First-principles data

At the DFT-r2SCAN level, AlIn2As3 (space group P3m1) (lattice parameters set to In2GaAs3 values) shows a calculated smallest direct gap of 0.708 eV.
At the DFT-PBE level, β-CuCNS (space group P63mc) shows a lowest q = 0 optical phonon frequency ν_opt (minus sign if imaginary) of 41.46 1/cm.
At the PET-OMAD-S (machine-learned potential) level, TaNbLi2Se6 (space group R-3) (remark: without LO-TO splitting) shows a maximum zone-center phonon frequency (no LO-TO splitting) of 315 1/cm.
According to PET-OMAD-S+D3(BJ) (machine-learned potential), silver carbonate (space group P21/m) ((100) in-plane biaxial strain of +4.5%) has a mean atomic volume of 12 Å³ per atom. Measurements on unstrained Ag2CO3 (P21/m) find a volume of 12.57 Å³/atom (diffraction).
According to DFT-PBE, Sn2SSe3 (space group P3m1) has a calculated bandgap energy of 0.0 eV.
According to PW91, GeC (space group Cm) (on the lattice of SiC) (remark: doubtful) has an electronic DOS in a window of about ±0.2 eV centered on the Fermi energy of 0.167 states/eV per atom.
At the revPBE level, Cd2Si2As3Cl3 (space group Cm) (remark: doubtful: it includes the strain energy of another functional's geometry) shows a heat of formation of -0.4 eV per atom.
At the RPBE level, PtCoFe2 (space group P4mm) shows an electronic DOS in a window of about ±0.4 eV centered on the Fermi energy of 0.778 states/eV per atom, a spin polarization around the Fermi energy of -49.96 % and a maximum spin magnetic moment on a single atom of 2.934 μB.
According to DFT-PBEsol, Hf3Si3N8 (space group R3) has a hole effective mass (harmonic mean over directions) of 1.770 m₀.
According to DFT-PBEsol, Ga3NO3 (space group P63/m) has a unit-cell parameter a of 8.242 angstrom, a c lattice constant of 3.109 angstrom, a mass density of 4.924 g/cm^3, a mean nearest-neighbour distance of 1.854 angstrom, a shortest Ga nearest-neighbour distance of 1.828 angstrom and a maximum distance from Ga to its first-shell neighbors of 1.891 angstrom.
At the EAM (force field) level, Ni3Co3Fe2 (space group Pmmm) shows a B0 of 161 GPa.
According to PET-OMAD-S (machine-learned potential), a sheet of TaSe2 has an average in-plane Young's modulus of the sheet of 70.23 N/m.
According to PET-MAD-S 1.6 (machine-learned potential), ZrHfC2 (space group R-3m) ((0001) in-plane biaxial strain of +2%) has an energy difference ΔE with respect to the unstrained lattice of 14.37 meV atom⁻¹ and a ⟨σ∥⟩ (tension positive) of 8.811 GPa.
At the GW (G₀W₀@PBE) level, rock-salt magnesium selenide ((111) biaxial strain, ε∥ = +2.4%, ε⊥ = 0) shows a calculated bandgap energy of 2.7 eV. Measurements on unstrained MgSe (zinc blende, F-43m) find a band gap of 4.05 eV (300 K).
According to DFT-PBEsol, TiSiN2O (space group Cc) ((001) in-plane biaxial strain of -1.2%) has a lowest q = 0 optical phonon frequency ν_opt (minus sign if imaginary) of 137.6 1/cm.
At the DFT-r2SCAN level, AlGaInN3 (space group P3m1) shows an electron effective mass m* of 0.16 m₀.
According to DFT-r2SCAN, TaTiBa2O6 (space group P4/mmm) ([001] axis strained uniaxially by +2.4%) has a unit-cell parameter a of 4.031 angstrom, a c lattice constant of 8.317 angstrom, a mass density of 7.366 g/cm^3, a mean nearest-neighbour distance of 2.178 angstrom, a shortest O nearest-neighbour distance of 2.016 angstrom and a maximum distance from O to its first-shell neighbors of 2.128 angstrom.
According to DFT-r2SCAN, CrWSb2 (space group P-3m1) has a calculated bandgap energy of 0.0 eV.
At the DFT-PBEsol level, Ti3ZrSi8 (space group Amm2) shows an electronic DOS in a window of about ±0.4 eV centered on the Fermi energy of 0.287 states/eV per atom.
At the PET-OMat-S (machine-learned potential) level, CoCdS2 (space group R3m) shows a lowest q = 0 optical phonon frequency ν_opt (minus sign if imaginary) of 57.72 1/cm.
According to DFT-r2SCAN, Zr2TaMoC4 (space group C2/m) (+3% biaxial strain in the (100) plane) has a unit-cell parameter a of 10.52 angstrom, a lattice constant b of 3.307 angstrom, a c lattice constant of 5.735 angstrom, a mass density of 8.584 g/cm^3, a mean nearest-neighbour distance of 2.281 angstrom and a shortest C nearest-neighbour distance of 2.257 angstrom.
According to DFT (LDA), GeSi5C5Sn (space group P3m1) ((0001) in-plane biaxial strain of -1.2%) has an electronic DOS in a window of about ±0.4 eV centered on the Fermi energy of 0.152 states/eV per atom.
According to MACE-MPA-0 (machine-learned potential), Al4AuMn (space group I422) ([001] axis strained uniaxially by +1.5%) has an energy difference ΔE with respect to the unstrained lattice of 1.623 meV atom⁻¹ and an applied uniaxial stress (σ > 0 for tension) of 2.118 GPa.
At the PBE0@PBE level, CdZnSe2 (space group R3m) (on the lattice of CdZnS2) shows a calculated bandgap energy of 2.7 eV. Experimentally, unstrained CdZnSe2 (alloy, F-43m) has a band gap of 2.1 eV (experimental value quoted from Adachi's 2009 compilation).
At the PET-OMat-S (machine-learned potential) level, GaInNAs (space group R3m) (remark: without LO-TO splitting) shows a maximum zone-center phonon frequency (no LO-TO splitting) of 493 1/cm.
At the GW (G₀W₀@LDA) level, tetragonal silicon disulfide shows a calculated smallest direct gap of 4.189 eV.
At the PET-OMat-S (machine-learned potential) level, TiSi2C2Sn (space group P3m1) shows a heat of formation of 0.1 eV per atom.
At the PBE+D3(BJ) level, TiPtTe4 (space group P2/m) (at 4 GPa) shows a maximum distance from Pt to its first-shell neighbors of 2.749 angstrom and a relative volume change of -6.338 %.
According to TPSS, Mo3WHf2N6 (space group P3m1) has an electronic DOS in a window of about ±0.4 eV centered on the Fermi energy of 0.357 states/eV per atom.
At the DFT-PBE level, ZnCdO2 (space group R-3m) shows a heat of formation of -1.1 eV per atom.
According to DFT-PBE, TiZrSrBaO6 (space group Pmmm) (at 6 gigapascals) has a maximum distance from Ti to its first-shell neighbors of 2.035 angstrom and a relative volume change of -3.470 %.
According to MACE-MPA-0 (machine-learned potential), In2CuNi3 (space group P-6m2) (remark: without LO-TO splitting) has a maximum zone-center phonon frequency (no LO-TO splitting) of 224 1/cm.